Simulation summary

Within HSE06 hybrid DFT, Rb2GeH5F [I4mm] is found to have a V/N of 16.2 Å^3/atom.

Within HSE06+D3, HfTiS₃Se [Pm, no. 6] (+1% isotropic strain within the (100) plane) is found to have a V/N of 22.1 Å^3/atom.

Within SevenNet-l3i5 (machine-learned potential), KNaSrCaI₆ [R3, no. 146] is found to have a V/N of 45.1 Å^3/atom.

Within r2SCAN+rVV10, TaMoCo₅Pt [P4/mmm, no. 123] is found to have a V/N of 12.1 Å^3/atom.

CCl₄ [Fdd2, no. 43] was studied in PET-MAD-S 1.6+D3(BJ) (machine-learned potential), where its V/N equals 26.4 Å^3/atom.

Zn2Hg2SeTe3 [P3m1] was studied in DFT (PBEsol), where its V/N equals 29.8 Å^3/atom.

HfTi₂Cr₂N₅ [R3m, no. 160] was studied in DFT (PBEsol), where its V/N equals 9.4 Å^3/atom.

TiMnFePt [F4̄3m, no. 216] was studied in DFT (PBEsol), where its V/N equals 13.4 Å^3/atom.

PtPd₃P [C2/m, no. 12] (+2% isotropic strain within the (001) plane) was studied in PET-MAD-S 1.6 (machine-learned potential), where its V/N equals 15.5 Å^3/atom.

Within DFT (PBEsol), grattarolaite (Fe₃PO₇) (remark: not the ground state) is found to have a V/N of 11.8 Å^3/atom. In the lab, Fe3PO7 (R3m) shows a volume of 11.54 Å³/atom (diffraction).

alpha-Fe₂O₃ [R3̄c, no. 167] (under an applied pressure of 5 GPa) was studied in DFT (PBEsol), where its V/N equals 8.3 Å^3/atom. Experimentally, Fe2O3 (R-3c) at ambient pressure has a volume of 10.04 Å³/atom (diffraction).

Within r2SCAN+D4, C₁₂H₁₄N₄O₆Zn [P1̄, no. 2] (under an applied pressure of 1 GPa) is found to have a V/N of 8.8 Å^3/atom. As measured, C12H14N4O6Zn (P-1) at ambient pressure has a volume of 9.92 Å³/atom (293 K, diffraction).